According to DFT (PBE), BaZnP2O7 (space group P-1) has a formation enthalpy of -2.38 eV atom⁻¹.

At the RPBE level, alpha-WB (space group I41/amd) shows an elastic stiffness constant C33 of 549 GPa, an elastic stiffness constant C44 of 218 GPa and an elastic stiffness constant C66 of 243 GPa.

At the DFT (PBE) level, calcite-type GaBO3 (space group R-3c) shows a calculated band gap of 3.81 eV.

At the MS2 level, YCo3B2 (space group P6/mmm) shows a sound velocity, longitudinal of 7.25 km s⁻¹, a S-wave velocity VS of 4.38 km s⁻¹ and a characteristic Debye temperature Θ of 653 K. In experiments on YCo3B2 (P6/mmm), the Debye temperature is 573 K (calorimetric, specific heat).

At the r²SCAN, corrected for spin-orbit coupling level, M'-YTaO4 (space group P2/c) shows a formation enthalpy of -3.56 eV atom⁻¹. When it is measured, the formation enthalpy is -2067 kJ/mol (M' monoclinic, powder, 298 K, oxide melt solution calorimetry with literature oxide enthalpies).

At the DFT (PBE) level, diamond cubic Si shows a sound velocity, longitudinal of 8.68 km s⁻¹, a S-wave velocity VS of 5.23 km s⁻¹ and a characteristic Debye temperature Θ of 627 K. Experimentally, it has a longitudinal speed of sound of 9 km/s (anisotropic), a transverse speed of sound of 5.41 km/s and a Debye temperature of 625 K (diamond, mean value).

According to LAK, A15 Cr3Si has a G_iso of 123 GPa, an E_iso of 264 GPa, a ν_iso of 0.0783, an elastic stiffness constant C11 of 273 GPa, an elastic stiffness constant C12 of 20.4 GPa and an elastic stiffness constant C13 of 20.4 GPa. Experiment gives it a shear modulus of 137 GPa, a Young's modulus of 351 GPa, a Poisson's ratio of 0.286, a C11 of 416 GPa and a C12 of 98.7 GPa.

According to revPBE, WOCl4 (space group I4) (remark: the highest of several in any direction) has a zone-center LO phonon frequency of 1012 cm⁻¹.